First-principles data

Q: What does TASK give for magnesium aluminate spinel (-0.5% (110) biaxial strain)?
A: The m$_{e}$* is 0.43 m_0.

Task: estimate the MACE-MPA-0 (machine-learned potential) result for Na2 Sb2 Th1 [P-3m1, #164] (remark: without LO-TO splitting).
Answer: highest optical phonon frequency at Γ 171 cm^-1

Q: What does PBEsol+DMFT give for CrIrTe [Cmcm] (at 4 GPa)?
A: The largest lasting magnetic moment of any d shell in the paramagnetic regime is 0.275 Bohr magnetons, the highest instantaneous on-site magnetic moment of the d electrons is 2.061 Bohr magnetons and the ratio of the quasiparticle effective mass to the band mass is 1.295.

Q: What does rVV10 give for C$_{10}$H$_{14}$MgN$_{4}$O$_{8}$ [P-1, #2] (at a pressure of 3 GPa)?
A: The computed bandgap is 3.00 eV.

Q: What does r2SCAN give for Br2 Cl4 Cs1 Mn1 Tl1 [I-4m2, #119]?
A: The m$_{e}$* is 0.76 m_0.

Task: estimate the PBEsol+DMFT result for A15 Nb3Sn [Pm-3n].
Answer: largest lasting magnetic moment of any d shell in the paramagnetic regime 0.182 Bohr magnetons, highest instantaneous on-site magnetic moment of the d electrons 1.746 Bohr magnetons and ratio of the quasiparticle effective mass to the band mass 1.137

Task: estimate the HSE06 result for Ca1 P1 Pd1 [P6$_{3}$/mmc, #194].
Answer: electronic DOS in a window of about ±0.2 eV centered on the Fermi energy 0.400 states/eV per atom

Task: estimate the r²SCAN+D3(BJ) result for I3 O1 P1 [Pmn2$_{1}$, #31] (+1.5% uniaxial deformation along [001], cell otherwise fixed).
Answer: computed lowest direct band-gap energy E$_{dir}$ 2.401 eV

Task: estimate the r2SCAN result for Nb1 Pd1 Si1 [Pnma, #62] (+2% (001) biaxial strain).
Answer: volume 15.4 Å³/atom

Task: estimate the RPA@r²SCAN result for W2CoNi2Si4 [P3m1].
Answer: formation energy 0.09 eV/atom

Task: estimate the PBEsol result for ordered Ta$_{0.5}$Nb$_{0.5}$Co$_{2}$ [P-3m1, #164].
Answer: electronic DOS in a window of about ±0.4 eV centered on the Fermi energy 1.427 states/eV per atom, spin polarisation near the Fermi level -5.79 %, Hill-averaged shear modulus G$_{H}$ 106.2 GPa, C$_{11}$ 423.8 GPa, C$_{12}$ 155.2 GPa and C$_{13}$ 176.0 GPa

Task: estimate the OFR2 result for B2 Nb3 [P4/mbm, #127].
Answer: electronic DOS in a window of about ±0.2 eV centered on the Fermi energy 0.267 states/eV per atom

Q: What does HSE06+D3 give for ZrTiS4 [P2/m] (+1.5% biaxial strain in the (100) plane)?
A: The computed bandgap is 1.23 eV.

Experimentally, TaSi2 (P6422) has a volume of 14.47 Å³/atom (diffraction).
Task: estimate the PBEsol result for tantalum disilicide (TaSi$_{2}$) [C2/m, #12].
Answer: volume 16.0 Å³/atom

Task: estimate the WC result for Ta [Im-3m].
Answer: electronic DOS in a window of about ±0.2 eV centered on the Fermi energy 1.335 states/eV per atom and mean carrier speed at the Fermi energy 6.066 10⁵ m/s

Q: What does EV93 give for Ba1 K2 Mn1 O8 V2 [P-3m1, #164] (-1% (11-20) biaxial strain)?
A: The maximum local spin moment is 4.408 Bohr magnetons.